Computed values

Calculations on Ba$_2$Y$_2$S$_5$ (No. 46) with r2SCAN yield a m$_h$* (harmonic average over directions) of 0.551 m0.

With PBEsol, we obtain for Pd2TeSeS2 (P1) (+0.5% biaxial strain in the (001) plane) a cell volume per atom of 21.2 Å3/atom.

With rev-vdW-DF2, we obtain for Cr2S2ClI (Pmm2) a cell volume per atom of 22.5 Å3/atom.

With r2SCAN+D3(BJ)-ATM, we obtain for Sr$_5$Pd (No. 123) a formation energy of -0.16 eV per atom.

Calculations on C$_2$H$_6$N$_{10}$S$_2$ (No. 2) with LDA yield a calculated smallest valence-to-conduction band gap at the same k-point of 2.248 eV.

Calculations on IAtCl$_2$ (No. 2) (under an applied pressure of 1 GPa) with PET-MAD-S 1.6+D3(BJ) (machine-learned potential) yield a cell volume per atom of 32.1 Å3/atom.

Calculations on MgMnSi (No. 129) (uniaxial strain ∥ [001]: +2.4%) with HSE06 yield a net magnetic moment μ of 1.08 μB/atom.

Calculations on AgC$_2$N$_3$ (No. 62) ((001) biaxial strain, ε = -1.5%) with r2SCAN yield a cell volume per atom of 14.4 Å3/atom. Experimentally, unstrained AgC2N3 (Pnma) has a volume of 14.53 Å³/atom (diffraction).

Calculations on Ba$_3$SrAu$_2$O (No. 12) (uniaxial strain ∥ [010]: -0.5%) with MACE-MPA-0 (machine-learned potential) yield an E$_{strain}$ of 0.104 meV/atom and a σ (uniaxial, tension positive) of -0.199 GPa.

Calculations on TiVO$_4$ (No. 47) with MACE-MPA-0 (machine-learned potential) yield a transverse acoustic velocity v$_T$ in polycrystalline form of 4.292 km s⁻¹ and a θ$_D$ from elastic constants of 652.4 K.

Calculations on TaNbCr$_4$Mo$_2$ (No. 115) with OFR2 (remark: doubtful: it includes the strain energy of another functional's geometry) yield a formation energy of 0.11 eV per atom.

Calculations on MnS$_2$ (No. 164) ((0001) biaxial strain, ε = +3.6%) with HSE06 yield a calculated VBM–CBM gap of 0.00 eV. Measurements on unstrained MnS2 (Pa-3) find a band gap of 2.0 eV (approximate value quoted from Zhou et al.).

With r2SCAN, we obtain for AgLi$_2$AcBi$_2$ (No. 164) a cell volume per atom of 25.7 Å3/atom.

With PBEsol, we obtain for Ni$_2$In (No. 63) (uniaxial strain ∥ [100]: -1.5%) a cell volume per atom of 13.3 Å3/atom. In experiments on unstrained Ni2In (P63/mmc), the volume is 12.97 Å³/atom (diffraction).

Calculations on TaNb$_4$ (No. 12) with PBEsol yield a cell volume per atom of 17.5 Å3/atom.

Calculations on Rb2LiRhF6 (Fm-3m) with LDA yield a cell volume per atom of 12.9 Å3/atom.